{"compound": "tetragonal Al₂Co₄MoTa", "space_group": "P4/mmm", "system": "under biaxial strain of -1.5% in the (001) plane", "method": "r²SCAN", "net magnetic moment μ [Bohr magnetons per atom]": 0.62}
{"compound": "tetragonal FePt₄Zn", "space_group": "P4/mmm", "system": "under biaxial strain of -4.5% in the (001) plane", "method": "AM05", "net magnetic moment μ [Bohr magnetons per atom]": 0.57}
{"compound": "cubic MnS₄Y₂", "space_group": "Fd-3m", "method": "HSEsol", "net magnetic moment μ [Bohr magnetons per atom]": 0.71}
{"compound": "monoclinic CrN₆Zr₅", "space_group": "C2/m", "method": "LDA", "remark": "not the ground state", "net magnetic moment μ [Bohr magnetons per atom]": 0.22}
{"compound": "Mn4GeC2As", "space_group": "P-6m2", "method": "LDA", "net magnetic moment μ [Bohr magnetons per atom]": 0.65}
{"compound": "trigonal BaMnO₆W", "space_group": "P312", "method": "r²SCAN", "net magnetic moment μ [Bohr magnetons per atom]": 0.33}
{"compound": "tetragonal FSSm", "space_group": "P4/nmm", "system": "pressurized to 4 GPa", "method": "r²SCAN+SOC", "net magnetic moment μ [Bohr magnetons per atom]": 1.66}
{"compound": "monoclinic Cu₂Fe", "space_group": "P2₁/m", "method": "BEEF-vdW", "remark": "not the ground state", "net magnetic moment μ [Bohr magnetons per atom]": 0.00}
{"compound": "orthorhombic Co₃Mn₂Pd", "space_group": "Amm2", "method": "GGA-PBEsol", "remark": "doubtful", "net magnetic moment μ [Bohr magnetons per atom]": 0.06}
{"compound": "rhombohedral AgPt₂Rh₄Ru", "space_group": "R-3m", "method": "GAM", "net magnetic moment μ [Bohr magnetons per atom]": 0.68}
{"compound": "rhombohedral Cl₂F₆Fe", "space_group": "R-3", "system": "pressurized to 1.5 GPa", "method": "r²SCAN+D3(BJ)", "net magnetic moment μ [Bohr magnetons per atom]": 0.22}
{"compound": "hexagonal Co₃Mn", "space_group": "P6₃/mmc", "method": "r²SCAN-L", "net magnetic moment μ [Bohr magnetons per atom]": 0.70, "experiment": "Co0.75Mn0.25 (alloy, Fm-3m): saturation moment per atom = 0.5 μB (magnetisation)"}
{"compound": "tetragonal Al₂MnV", "space_group": "P4/mmm", "system": "under biaxial strain of -3% in the (001) plane", "method": "HISS", "net magnetic moment μ [Bohr magnetons per atom]": 0.95}
{"compound": "tetragonal ClGdO", "space_group": "P4/nmm", "system": "uniaxial [001] strain of +3%, laterally clamped", "method": "optB86b-vdW+U+SOC", "net magnetic moment μ [Bohr magnetons per atom]": 2.32}
{"compound": "orthorhombic CoFePtV", "space_group": "Pmmm", "method": "GGA-PBEsol", "remark": "doubtful", "net magnetic moment μ [Bohr magnetons per atom]": 0.44}
{"compound": "orthorhombic AsEu₄La₄Sb₃", "space_group": "Amm2", "method": "HSE", "net magnetic moment μ [Bohr magnetons per atom]": 2.55}